First-principles data

formula & symmetry & case & experiment & theory & remark & result \\
\hline
B3 Ga1 N2 P2 & P3m1 & - & - & GFN1-xTB (tight binding) & - & VRH shear modulus G 91.67 GPa; Hill Young's modulus EH 232.8 GPa; c11 279.6 GPa; c12 136.2 GPa; c13 74.78 GPa; c33 389.6 GPa \\
MoFe2Al & Fm-3m & - & - & DFT-PBE & not the ground state & density 7.808 g/cm³; mean nearest-neighbor separation 2.530 Å; a 5.844 Å; average of the 8 shortest interatomic distances from the Mo site 2.530 Å \\
ordered Cd₀.₈Hg₀.₂Te & I-4 & - & - & MACE-MPA-0 (machine-learned potential) & - & average volume per atom 36.8 Å^3/atom \\
Fe7 Ge6 Sc4 & Im-3m & - & - & DFT-PBE & - & maximum local spin moment 1.690 μ_B \\
C1 Ge8 Si1 & Imm2 & shear strain of +1.12% between the [100] and [010] directions & - & DFT (LDA) & - & average DOS within approximately ±0.2 eV of the Fermi level 0.102 states/eV per atom \\
ordered InSe₀.₅S₀.₅ & R3m & - & - & PET-MAD-S 1.6+D3(BJ) (machine-learned potential) & - & lowest q = 0 optical phonon frequency ν_opt (minus sign if imaginary) 39.99 cm-1 \\
Fe2 Mn1 & Fmmm & biaxially strained by -1.6% in the (010) plane & - & MEAM (force field) & - & average volume per atom 11.7 Å^3/atom \\
O2 Pt1 S2 Sr2 & I4/mmm & - & - & DFT-PBEsol & - & average volume per atom 17.6 Å^3/atom \\
YInGeSiO7 & P1 & - & - & DFT-PBE & - & a 4.865 Å; lattice constant b 5.620 Å; c-axis length 5.688 Å; density 4.705 g/cm³; mean nearest-neighbor separation 1.788 Å; distance from germanium to the closest atom in its first coordination shell 1.754 Å \\
AlCl3 & Pm-3m & - & - & DFT-PBE & - & lowest q = 0 optical phonon frequency ν_opt (minus sign if imaginary) -50.77 cm-1; average high-frequency dielectric constant 3.533 \\
Cl1 N1 Sn1 & P3m1 & -2% uniaxial strain parallel to [1-100] & - & PBE+D3(BJ) & - & strain averaged over the two transverse directions 0.924 % \\
Ge1 N4 Si2 & Pm & -3% uniaxial strain parallel to [001] & - & r2SCAN+D3(BJ) & - & calculated bandgap 3.92 eV \\
O6 Sr2 Te1 Zn1 & C2/m & - & - & DFT-PBEsol & - & average of the 6 shortest interatomic distances from the Zn site 2.083 Å \\
SrCo2As2O8 & P-1 & - & - & DFT-r2SCAN & - & net magnetic moment μ 0.00 μB/atom \\
Ti2PtCu & P4/mmm & - & - & SevenNet-l3i5 (machine-learned potential) & - & average volume per atom 15.2 Å^3/atom \\
rhombohedral GeSe & R3m & - & GeSe (orthorhombic layered, Pnma): smallest direct gap = 1.21 eV (300 K, photoreflectance) & DFT-r2SCAN & - & calculated lowest direct bandgap 0.658 eV \\
Ni1 Si1 Ti1 & F-43m & +0.8% uniaxial strain parallel to [111] & - & DFT-PBEsol & - & E_strain 0.600 meV per atom; σ (uniaxial, tension positive) 2.135 GPa \\
Sr6CN2Te & P4/mmm & at 1.5 GPa & - & PET-OMAD-S (machine-learned potential) & - & average volume per atom 24.3 Å^3/atom \\
wurtzite indium phosphide & P6₃mc & - & InP (P63mc): band gap = 1.42 eV (nanostructure, 300 K, photoluminescence) & HSE06@PBE & - & calculated bandgap 1.31 eV \\
manganese(II) chloride (MnCl₂) & C2/m & shear strain of +4.5% between the [010] and [100] directions & - & rev-vdW-DF2 & doubtful & hole conductivity effective mass (directional harmonic mean) 2.074 m_e \\
Bi2 Fe1 O6 Sc1 & R3 & biaxially strained by +2% in the (0001) plane & - & DFT-PBE & - & net magnetic moment μ 0.50 μB/atom \\
cubic barium bismuthate & Fm-3m & - & - & WC & - & average DOS within approximately ±0.2 eV of the Fermi level 0.079 states/eV per atom \\
Pd4Co2Si3 & Amm2 & no spin & - & DFT-PBE & - & average DOS within approximately ±0.2 eV of the Fermi level 0.683 states/eV per atom; relative energy (reference: run with ferromagnetic initial moments) 11.20 meV per Co atom \\
Ca1 O4 Zn3 & Amm2 & - & - & MACE-MPA-0+D3(BJ) (machine-learned potential) & - & incompressibility 111 GPa \\
ordered W₀.₂₅Mo₀.₇₅S₂ & Cm & -2% uniaxial strain parallel to [010] & - & PBE+D3(BJ) & - & a 12.19 Å; lattice constant b 3.090 Å; c-axis length 10.97 Å; density 5.921 g/cm³; mean nearest-neighbor separation 2.391 Å; distance from tungsten to the closest atom in its first coordination shell 2.394 Å \\
B4 Li1 Sn2 & Amm2 & with the lattice vectors of LiSn₂C₄ & - & rev-vdW-DF2 & - & mean nearest-neighbor separation 1.924 Å; average of the 2 shortest interatomic distances from the B site 1.582 Å \\
Sc5AlN6 & C2/m & - & - & PET-OMat-S (machine-learned potential) & - & incompressibility 198 GPa \\
Co1 Mn1 Pd1 & P3m1 & - & - & MACE-MPA-0 (machine-learned potential) & - & VRH shear modulus G 49.72 GPa; Hill Young's modulus EH 131.8 GPa; c11 204.0 GPa; c12 95.29 GPa; c13 64.71 GPa; c33 280.6 GPa \\
Gd1 Ho1 Os1 & Pnma & - & - & PBE+U & - & average volume per atom 24.4 Å^3/atom \\
Cd1 Pb3 Se4 & R-3m & - & - & DFT-PBE & - & calculated bandgap 0.52 eV \\
Al1 Fe2 Mn1 & I4/mmm & biaxially strained by +0.75% in the (100) plane & - & DFT-PBEsol & - & calculated bandgap 0.00 eV \\
Al2 Ga1 In1 O6 & R3 & - & - & MACE-MPA-0 (machine-learned potential) & - & average volume per atom 10.0 Å^3/atom \\